Formula & Space group & System & Theory & Remark & Result & observed \\
\hline
Y₂C electride & R3̄m, No. 166 & (0001) in-plane biaxial strain of -1.6% & r2SCAN & without LO-TO splitting & highest phonon wavenumber at q = 0 (without LO–TO splitting) 420 cm⁻¹ & - \\
H2InBr5 & P1 & - & evGW0@r2SCAN & - & theoretical electronic band gap 5.68 eV & - \\
Ba₂SrSc & F4̄3m, No. 216 & - & PBEsol & - & C44 15.92 GPa; Drude plasma energy ħω_p averaged over directions 2.373 eV; direction-averaged ρλ 23.02 10⁻¹⁶ Ω m²; ν (Hill average) 0.228; isotropic aggregate VP 2.715 km/s; transverse acoustic velocity vT in polycrystalline form 1.611 km/s & - \\
Pd₃Zn & Pm3̄m, No. 221 & (001) in-plane biaxial strain of -0.75% & r2SCAN & without LO-TO splitting & highest phonon wavenumber at q = 0 (without LO–TO splitting) 223 cm⁻¹ & - \\
SnGeTe₂ & Cm, No. 8 & - & vdW-DF-cx & - & average volume per atom 29.9 Å3/atom & - \\
HfTa₄NbC₆ & P3m1, No. 156 & - & PBEsol & - & bulk modulus K 324 GPa & - \\
MgGa₃ & I4/mmm, No. 139 & - & r2SCAN & - & crystal density 5.429 g/cc; mean NN distance 2.888 Å; lattice parameter along the a axis 4.084 Å; c 8.563 Å; Ga-site bond length averaged over the 12 nearest neighbours 2.935 Å & - \\
AlB2-type TaB₂ & - & -2% [112̄0] uniaxial strain & PBEsol & - & average volume per atom 9.0 Å3/atom & unstrained TaB2 (P6/mmm): volume 8.90 Å³/atom (diffraction) \\
SrAg₅ & F4̄3m, No. 216 & 1.5 GPa & WC & - & theoretical electronic band gap 0.00 eV & - \\
Ca₄SbAs & P4/mmm, No. 123 & - & HSE06 & without LO-TO splitting & highest phonon wavenumber at q = 0 (without LO–TO splitting) 210 cm⁻¹ & - \\
Sr₂MgAlIn₂ & Cm, No. 8 & +2.25% [010] uniaxial strain & r2SCAN & - & density of states within about 0.2 eV of the Fermi energy 0.385 states/eV per atom; strain energy per atom 3.168 meV/atom; uniaxial stress (+ tensile, − compressive) 1.478 GPa & - \\
Rb₂PbCd₂Se₄ & C2/m, No. 12 & +2% [010] uniaxial strain & r2SCAN+rVV10 & - & strain energy per atom 1.649 meV/atom; uniaxial stress (+ tensile, − compressive) 0.858 GPa & - \\
FePtSi₂ & P4/mmm, No. 123 & - & MACE-MPA-0 (machine-learned potential) & - & bulk modulus K 231 GPa & - \\
MoNiAl₂ & Fm3̄m, No. 225 & (001)-plane biaxial strain: +3%, cell clamped out of plane & r2SCAN & - & basal-plane ρλ 7.465 10⁻¹⁶ Ω m²; ρλ product along [001] 7.437 10⁻¹⁶ Ω m²; average in-plane stress (σxx + σyy)/2 (tensile > 0) 9.645 GPa & - \\
AuSn2 & R-3m & - & r2SCAN & - & lattice parameter along the a axis 4.657 Å; c 12.13 Å; crystal density 9.503 g/cc; mean NN distance 2.896 Å; minimum first-shell distance around Sn 2.896 Å; first-shell Sn bond distance (max.) 3.445 Å & AuSn2 (Pbca): density 10.168 g/cm³ (296.9 K, specific gravity of alloy at this composition) \\
Zr4PdPt & P4/mmm & - & PBEsol & - & formation energy from the elements -0.61 eV atom⁻¹ & - \\
In₄AlSb₅ & R3m, No. 160 & - & r2SCAN & - & directional harmonic mean hole mass ⟨1/mh*⟩⁻¹ 0.058 m_0 & - \\
SrSnO3 & Cmcm & - & PBEsol & without LO-TO splitting & highest phonon wavenumber at q = 0 (without LO–TO splitting) 654 cm⁻¹ & - \\
In₂SnBr₂I₂ & C2/m, No. 12 & - & DD-RSH-CAM & - & theoretical direct gap Eg,dir 1.833 eV & - \\
1T-VTe₂ & P3̄m1, No. 164 & (0001)-plane biaxial strain: -4.5%, cell clamped out of plane & rVV10 & - & density of states within about 0.2 eV of the Fermi energy 0.692 states/eV per atom; mean Fermi velocity ⟨vF⟩ 3.042 10⁵ m/s; spin polarization near EF 5.86 %; largest local spin magnetic moment μ_spin 0.839 μB; strain energy per atom 29.75 meV/atom; average in-plane stress (σxx + σyy)/2 (tensile > 0) -4.420 GPa & - \\
LiZrPtGa & F-43m & +3% biaxial strain in the (001) plane & DD-PBE0 & - & theoretical electronic band gap 1.48 eV & - \\
V2CGa & P63/mmc & - & SCAN & - & density of states within about 0.2 eV of the Fermi energy 0.555 states/eV per atom & - \\
Cs₂Rb₂AuI₂Cl & P2/m, No. 10 & - & r2SCAN+D4 & doubtful & directional harmonic mean hole mass ⟨1/mh*⟩⁻¹ 1.499 m_0 & - \\
TiNbVN₃ & Cm, No. 8 & - & PBEsol & - & density of states within about 0.2 eV of the Fermi energy 0.569 states/eV per atom; GH 205.6 GPa; isotropic Young's modulus in the Voigt–Reuss–Hill (VRH) scheme 507.3 GPa; Drude plasma energy ħω_p averaged over directions 3.015 eV; direction-averaged ρλ 14.09 10⁻¹⁶ Ω m²; ν (Hill average) 0.234 & - \\
Cd₄ZnSeTe₄ & I4̄m2, No. 119 & (001) in-plane biaxial strain of -0.75% & HSE06 & - & average volume per atom 32.5 Å3/atom & - \\
Sn2S3 & C2/m & - & rVV10 & - & average volume per atom 25.3 Å3/atom & Sn2S3 (Pnma): volume 23.28 Å³/atom (diffraction) \\
Ga₂PSb & R3m, No. 160 & (0001) in-plane biaxial strain of -2.4% & MACE-MPA-0 (machine-learned potential) & - & strain energy per atom 10.63 meV/atom; average in-plane stress (σxx + σyy)/2 (tensile > 0) -2.863 GPa & - \\
HfPt2Se4Te2 & P-3m1 & on the lattice of TiPt2Se4Te2 & PBEsol & doubtful & density of states within about 0.2 eV of the Fermi energy 0.293 states/eV per atom & - \\
Mg₂BeHgZn₂TeS₅ & P1, No. 1 & - & PET-OMAD-S (machine-learned potential) & - & formation energy from the elements -0.86 eV atom⁻¹ & - \\
SrMgSb & I4/mmm & at 8 GPa & SevenNet-0+D3(BJ) (machine-learned potential) & - & average volume per atom 25.2 Å3/atom & - \\
Cs₂ZnF₄ & I4/mmm, No. 139 & - & HSE06 & - & me* 0.45 m_0 & - \\
Hg₈S₃SeTe₄ & P3m1, No. 156 & keeping the Cd₈S₃SeTe₄ lattice & LC-ωPBE & - & theoretical direct gap Eg,dir 3.967 eV & - \\